Computed values

α-Ti in P63/mmc by EAM (force field) -> average volume per atom 17.9 Å³/atom; vs experiment: volume = 17.66 Å³/atom (diffraction)
Pd2NiSi2 in P3m1 by GAM (remark: doubtful: it relaxed to a cell whose proportions differ from the given one's by over 8%) -> average volume per atom 15.5 Å³/atom
Sr2AuZn2Sb3 in P63/mmc, at 0.5 GPa by DFT (PBEsol) -> average volume per atom 26.7 Å³/atom
ScMnGe in I4/mmm by HSE06 hybrid DFT -> average volume per atom 18.7 Å³/atom
rutile RuO2, -0.5% biaxial strain in the (110) plane by GFN1-xTB (tight binding) -> average volume per atom 10.5 Å³/atom; vs experiment: unstrained RuO2 (P42/mnm): volume = 10.46 Å³/atom (diffraction)
Cs2NbI6 in Fm-3m by r2SCAN meta-GGA -> average volume per atom 44.0 Å³/atom
Pt in R-3m, -2% biaxial strain in the (0001) plane by r2SCAN meta-GGA -> average volume per atom 15.1 Å³/atom; vs experiment: unstrained Pt (Fm-3m): volume = 15.09 Å³/atom (diffraction)
HfVPt2Se8 in P2/m, spins ferromagnetic by rVV10 -> average volume per atom 23.0 Å³/atom